First-principles data

antimony telluride iodide (SbTeI) in P6₃mc, No. 186 | r2SCAN+rVV10 | volume 36 Å^3/atom; vs expt.: SbTeI (C2/m): volume = 34.63 Å³/atom (diffraction)
Si2IBr4 in P-1 | r2SCAN+D4 | volume 36 Å^3/atom
Mg₂CuCsSe₃ in P4₂/mmc, No. 131 | r2SCAN+rVV10 | volume 26 Å^3/atom
ordered Hg₀.₅Cd₀.₅Te in Cmmm, No. 65 | r2SCAN+rVV10 | volume 37 Å^3/atom
Li13Cr5O18 in P-1 | r2SCAN+U+rVV10 | volume 8 Å^3/atom
SrCdI4 in C2/m | r2SCAN+rVV10 | volume 41 Å^3/atom
Cu2MgO4 in I41/a | LDA | volume 9 Å^3/atom
MgBaH₄ in Cmcm, No. 63 | r2SCAN | volume 14 Å^3/atom